Crystal	Space group	Case	Theory	Remark	Result	experiment
orthorhombic-I zirconia	Pbca	biaxial ε∥ = +0.8%, (001) plane	GGA-PBEsol	-	hole mass (harmonic mean over directions) 1.819 m_e; energy relative to the unstrained cell 1.535 meV/atom; mean in-plane stress, positive in tension 3.013 GPa	-
Mg4Nb4FeRu3Ni4	P-43m	-	GGA-PBEsol	-	density of states within about 0.4 eV of the Fermi level 0.777 states/eV per atom	-
CuAl2S3I	Cm	-	GGA-PBEsol	-	theoretical band gap 1.53 eV	-
Ga3Al3P4N2	P3m1	-	r2SCAN+rVV10	doubtful: the gap is so narrow that the bands may be inverted	hole mass (harmonic mean over directions) 0.306 m_e	-
C12H30I4N2	C2/m	-	r²SCAN	doubtful: two programs disagree under PBEsol	lattice constant b 7.537 Å; lattice constant c 5.952 Å	a = 25.963, b = 7.559, c = 5.826 Å (single crystal, 295 K, single-crystal X-ray diffraction, on the paper's own axes)
AlIn	Amm2	-	HSE	doubtful: it includes the strain energy of another functional's geometry	energy relative to the Pmma order 14.71 meV/atom	-
K2YAsO4	P2/m	-	HSE06+BSE	-	reflectance at 589 nm 16.40 %; refractive index at 589 nm 2.361	-
Si2GeSn	Pmm2	biaxial ε∥ = +4.5%, (001) plane	GFN1-xTB (tight binding)	-	volume 25.4 Å³/atom	-
Ga6S2OSe6	Imm2	-	HSE	-	theoretical band gap 2.74 eV	-
TiCrPd4	C2/m	-	HLE17	not the ground state; doubtful	density of states within about 0.2 eV of the Fermi level 0.563 states/eV per atom; spin polarisation near the Fermi level -37.97 %; largest spin moment on one atom 3.963 μB	-
CaCoGe	P4/nmm	at 3 GPa	r²SCAN	-	change in volume -4.209 %	-
CrFe2Al	F-43m	-	SCAN	-	density of states within about 0.2 eV of the Fermi level 0.840 states/eV per atom; mean Fermi velocity 1.304 10⁵ m/s; spin polarisation near the Fermi level 65.62 %; largest spin moment on one atom 2.618 μB	-
D022 VPt3	I4/mmm	biaxial ε∥ = -0.75%, (100) plane	r²SCAN	-	volume 14.7 Å³/atom	unstrained VPt3 (I4/mmm): volume 14.36 Å³/atom (diffraction)
Hf4TaSe8Te2	P3m1	-	MN15-L	-	density of states within about 0.4 eV of the Fermi level 0.270 states/eV per atom	-
3R-ScCuO2	-	biaxial ε∥ = +4.5%, (0001) plane	PBEsol+U	-	energy relative to the unstrained cell 33.44 meV/atom; mean in-plane stress, positive in tension 9.110 GPa	-
Hg3Zn3S4Se2	P3m1	+0.75% uniaxial strain along [11-20]	SOGGA11	-	theoretical band gap 0.71 eV	-
In3Al2As5	C2/m	-	GGA-PBEsol	-	density of states within about 0.2 eV of the Fermi level 0.479 states/eV per atom	-
Ca3Au2AgIn3	P-62m	-	SG4	-	volume 23.1 Å³/atom	-
Ba5Sb2OTe	P4/mmm	fixed Ba5Sb2OSe cell	r²SCAN	-	theoretical band gap 0.83 eV	-
SnGe4Se5	Immm	-	r²SCAN	-	longest distance from Se to its first shell of neighbours 2.961 Å	-
Ti3NiRh2	P4/mmm	-	DFT-LDA	-	formation energy -0.63 eV/atom	-
Mn2Pb	P-62m	-	PBEsol+DMFT	-	largest lasting moment of a d shell in the paramagnet 3.506 μB; largest instantaneous moment of a d shell 3.647 μB	-
HfZrCu2Ga2	P-6m2	-1% uniaxial strain along [0001]	MACE-MPA-0 (machine-learned potential)	-	volume 16.3 Å³/atom	-
ScMnPd6	P4/mmm	-	GGA-PBEsol	-	lowest optical phonon at the zone centre (negative if imaginary) 101.0 cm⁻¹	-